Simulation summary

tetragonal Al2 N1 P1 (space group P-4m2, tetragonal) by DFT (PBE) -> bulk modulus K 119 GPa
trigonal In1 N2 Sc1 (space group P3m1, trigonal) by MACE-MPA-0 (machine-learned potential) -> bulk modulus K 110 GPa
trigonal Ga1 In1 N3 Sc1 (space group P3m1, trigonal) by DFT (PBEsol) -> bulk modulus K 203 GPa
beta-LiAl (space group Fd-3m) by r2SCAN meta-GGA -> bulk modulus K 50 GPa
tetragonal C1 Ge2 (space group I41/amd, tetragonal) by DFT (PBEsol) -> bulk modulus K 118 GPa
trigonal Cu2 Ir1 Rh1 (space group P3m1, trigonal) by PET-OMat-S (machine-learned potential) -> bulk modulus K 201 GPa
A15 Ta3Au by PET-OMAD-S (machine-learned potential) -> bulk modulus K 195 GPa
tetragonal lithium calcium silicate (space group I-42m, tetragonal) by DFT (PBEsol) -> bulk modulus K 98 GPa
cubic Ag1 Lu1 (space group Pm-3m, cubic) by DFT (PBEsol) -> bulk modulus K 85 GPa
NaCl-type yttrium monosulfide by PET-OMat-S (machine-learned potential) -> bulk modulus K 92 GPa; vs observed: bulk modulus = 93 GPa
cubic Mo2 Nb1 Ti1 (space group Fm-3m, cubic) by DFT (PBEsol) -> bulk modulus K 207 GPa
ScGaN2 (space group R-3m) by DFT (PBEsol) -> bulk modulus K 219 GPa
tetragonal Br2 Cs1 Rb1 (space group P4/mmm, tetragonal) by DFT (PBEsol) -> bulk modulus K 13 GPa
tetragonal Al1 Ru2 Ti1 (space group P4/mmm, tetragonal) by DFT (PBEsol) -> bulk modulus K 228 GPa
NaCl-type hafnium monocarbide, at p = 8 GPa by DFT (PBEsol) -> bulk modulus K 287 GPa; vs observed: HfC (Fm-3m) at ambient pressure: bulk modulus = 242 GPa (room-temperature experiment of Brown et al. 1966)
ScGaAlN3 (space group P3m1) by DFT (PBEsol) -> bulk modulus K 231 GPa
cubic boron antimonide by PET-OMAD-S (machine-learned potential) -> bulk modulus K 99 GPa
tetragonal C1 N2 Nb2 V1 (space group I4/mmm, tetragonal) by PET-MAD-S 1.6 (machine-learned potential) -> bulk modulus K 254 GPa
tetragonal Mo2 Pt1 Rh1 (space group P4mm, tetragonal) by r2SCAN meta-GGA -> bulk modulus K 272 GPa
rhombohedral aluminium carbide (space group R-3m, rhombohedral) by DFT (PBEsol) -> bulk modulus K 165 GPa; vs observed: bulk modulus = 233 GPa
zinc-blende ZnS (space group F-43m, cubic), at p = 5 GPa by DFT (PBEsol) -> bulk modulus K 102 GPa; vs observed: ZnS (zincblende, F-43m) at ambient pressure: bulk modulus = 77.6 GPa
B1 indium(III) nitride by DFT (PBEsol) -> bulk modulus K 179 GPa; vs observed: bulk modulus = 163 GPa (rock-salt, high-pressure phase, zero-pressure value, energy-dispersive XRD)
TiSiO4 (space group I-4m2) by DFT (PBEsol) -> bulk modulus K 218 GPa
Y3PbS4 (space group Pm-3m) by DFT (PBEsol) -> bulk modulus K 88 GPa